[GGA-PBE] Ni6SiTe2 [I4mm, tetragonal]: density of states within about 0.2 eV of the Fermi level = 0.585 states/eV per atom
[MACE-MPA-0+D3(BJ) (machine-learned potential)] ScNbO4 [P-4m2, tetragonal] (remark: without LO-TO splitting): top optical phonon = 632 cm-1
[GGA-PBEsol] PtSi [P6_3mc, hexagonal] (remark: doubtful: it includes the strain energy of another functional's geometry): energy relative to the Pnma structure = 416.0 meV/atom
[DFT-LDA] SnS, atomically thin sheet (remark: doubtful: the k-points may have missed a band edge, or a crossing of bands): electron affinity = 3.38 eV
[GGA-PBE] Pd2Si [Fm-3m, cubic]: lattice constant a = 5.730 Å, density = 8.505 g/cm³, mean distance to the nearest neighbour = 2.481 Å; vs experiment: Pd2Si (hexagonal, large cell, P-62m): density = 9.46 g/cm³
[MACE-MPA-0 (machine-learned potential)] ZnHg2STe2 [P3m1, trigonal]: elastic constant C44 = 13.99 GPa, Poisson's ratio (Hill average) = 0.326, longitudinal speed of sound in a polycrystal = 2.982 km/s, transverse speed of sound in a polycrystal = 1.514 km/s, elastic Debye temperature = 160.4 K
[GGA-PBEsol] ringwoodite (Mg2SiO4) (remark: doubtful): hole mass (harmonic mean over directions) = 2.774 m_e
[MACE-MPA-0 (machine-learned potential)] Pt4NiAl3 [P3m1] (remark: without LO-TO splitting): top optical phonon = 370 cm-1
[GGA-PBE] Ru4Ge3Si [R3], -1% biaxial strain in the (0001) plane: volume = 14.1 Å³/atom
[GGA-PBE] In3PAs2 [P3m1], -2% uniaxial strain along [0001]: lattice constant a = 4.343 Å, lattice constant c = 10.38 Å, density = 5.144 g/cm³, mean distance to the nearest neighbour = 2.618 Å, shortest distance from As to its first shell of neighbours = 2.650 Å, longest distance from As to its first shell of neighbours = 2.656 Å
[DFT-LDA] LaAlGe [I4_1md, tetragonal]: density of states within about 0.2 eV of the Fermi level = 0.233 states/eV per atom
[GGA-PBE] Ge2Sb2Se2Te3 [Cm, monoclinic], +4.5% (001) biaxial strain: lattice constant a = 14.03 Å, lattice constant b = 6.334 Å, lattice constant c = 9.408 Å, density = 5.122 g/cm³, mean distance to the nearest neighbour = 2.702 Å, shortest distance from Ge to its first shell of neighbours = 2.563 Å
[DFT-LDA] GeSb2Se2Te2 [R-3m, rhombohedral]: density of states within about 0.2 eV of the Fermi level = 0.424 states/eV per atom
[GGA-PBE] In4AlN3P2 [R3m, rhombohedral]: density of states within about 0.2 eV of the Fermi level = 0.074 states/eV per atom
[PBE+D3(BJ)] Ru2Br3I3 [Amm2]: volume = 28.6 Å³/atom
[r²SCAN] rock-salt LaSb [Fm-3m], at 1 GPa: volume = 34.7 Å³/atom; vs experiment: LaSb (Fm-3m) at ambient pressure: volume = 33.93 Å³/atom (diffraction)
[GGA-PBE] Mg2C2O3Te3 [C2, monoclinic]: density = 3.439 g/cm³, mean distance to the nearest neighbour = 1.691 Å, lattice constant a = 8.891 Å, lattice constant b = 8.575 Å, lattice constant c = 6.381 Å, β of the conventional cell = 91.83 °
[r²SCAN] YScInN3 [Cm, monoclinic]: volume = 13.0 Å³/atom
[RPBE] Ti2Zr2MoC5 [R3m], +3% biaxial strain in the (0001) plane, other dimensions held: density of states within about 0.2 eV of the Fermi level = 0.282 states/eV per atom
[r2SCAN+rVV10] CuSn3O4 [P4mm], +0.8% biaxial strain in the (001) plane: density of states within about 0.2 eV of the Fermi level = 0.202 states/eV per atom
[r²SCAN] La5In3 [P63/mcm]: lowest optical phonon at the zone centre (negative if imaginary) = -44.36 cm⁻¹
[GGA-PBEsol] Sn3PtS7Se [R3m, rhombohedral], uniaxial strain ε = -0.5% along [0001]: lowest optical phonon at the zone centre (negative if imaginary) = 62.09 cm⁻¹
[PET-OMAD-S (machine-learned potential)] Al5B2As7 [R3m, rhombohedral]: bulk modulus = 77 GPa
[GGA-PBEsol] LiBiO3 [R-3, rhombohedral]: volume = 12.4 Å³/atom
[DFT-LDA] cubic SrTiO3 [Pm-3m, cubic], (001) biaxial strain, ε∥ = +2%, ε⊥ = 0: calculated band gap = 1.70 eV; vs experiment: unstrained SrTiO3 (cubic perovskite, Pm-3m): band gap = 3.25 eV
[HSEsol] AlNbO4 [P-4m2]: calculated smallest direct gap = 3.433 eV
[GGA-PBE] CsCl-type RuSi [Pm-3m]: Drude plasma energy (mean over directions) = 5.771 eV, resistivity times mean free path, ρλ (mean over directions) = 16.62 10⁻¹⁶ Ω m²
[LDA (VWN)] D024 HfPd3: density of states within about 0.4 eV of the Fermi level = 0.154 states/eV per atom
[GGA-PBEsol] TaMoS3Te [P3m1]: calculated band gap = 0.00 eV
[r²SCAN] HfNi2Si2 [I4/mmm], -1% biaxial strain in the (001) plane: calculated band gap = 0.00 eV
[DFT-LDA] Fe3Co3S8 [R-3m]: calculated band gap = 0.00 eV
[HSE06@PBE] PbSiCS [R3m], at 2 GPa: calculated smallest direct gap = 1.339 eV